First-principles data

rev-vdW-DF2 gives rhombohedral BiGeSbSe4 (R3m, no. 160) (same cell size and shape as SnBiSbSe4) (remark: doubtful: the gap is so narrow that the bands may be inverted) a hole eff. mass (directional harmonic avg.) of 0.634 m_0.

DFT-PBEsol gives rhombohedral AgBrClNa (R3m, no. 160) a static k value of 9.1.

DFT-PBEsol predicts that LiGaF4 (R-3m) has a theoretical Eg^dir of 4.629 eV.

DFT-PBE gives Mg2Cd2SeTe3 (R3m) a lattice constant a of 4.570 Å, a unit-cell edge length c of 44.56 Å, a calculated density of 4.545 g/cc and an average nearest-neighbour interatomic distance of 2.749 Å.

PET-OMat-S (machine-learned potential) gives monoclinic ClNRb4 (C2/m, no. 12) (remark: doubtful: it relaxed to a cell whose proportions differ from the given one's by over 8%; without LO-TO splitting) a top zone-centre optical mode of 233 1/cm.

Measurements on unstrained CoO2Pt (delafossite 3R, R-3m) find c = 17.808 Å (300 K, hexagonal setting, x-ray diffraction). DFT (r2SCAN) predicts that delafossite CoO2Pt (ε_[11-20] = -1.5%, uniaxial) has a unit-cell edge length c of 17.88 Å, a calculated density of 11.64 g/cc, an average nearest-neighbour interatomic distance of 1.919 Å, a minimum distance from Pt to its nearest neighbors of 2.004 Å, a distance from Pt to its farthest first-shell neighbor of 2.004 Å and an avg. transverse strain εT of 0.393 %.

DFT (r2SCAN) gives orthorhombic Co2HfO5 (Cmcm, no. 63) a magnetization M of 0.00 μB/atom.

PBE+D3(BJ) predicts that trigonal ordered HfSe1.5Te0.5 (P-3m1, no. 164) (ordered P3m1 structure with 12% unlike-atom pairs) has a mean density of states in a window of roughly ±0.4 eV centred on EF of 0.187 states/eV per atom and a configurational energy relative to the ordered P3m1 structure containing 25% unlike pairs of 0.609 meV atom⁻¹.

SCAN predicts that θ-NTa (-1.5% (0001) biaxial strain) has a mean density of states in a window of roughly ±0.2 eV centred on EF of 0.029 states/eV per atom, a ΔE vs. the undeformed cell of 13.18 meV atom⁻¹ and a direction-averaged in-plane stress σip (positive for tension) of -13.19 GPa.

DFT-PBEsol predicts that monoclinic O2Zr (+1% (001) biaxial strain) has a me* of 1.45 m_0.

DFT-PBEsol predicts that a freestanding sheet of OSn has a lattice constant a of 3.348 Å, an average nearest-neighbour interatomic distance of 2.131 Å and a thickness excluding van der Waals radii of 2.676 Å.

DFT-PBE gives hexagonal GaPb11V12Zr2 (P-6m2, no. 187) a lattice constant a of 5.544 Å and a unit-cell edge length c of 18.86 Å.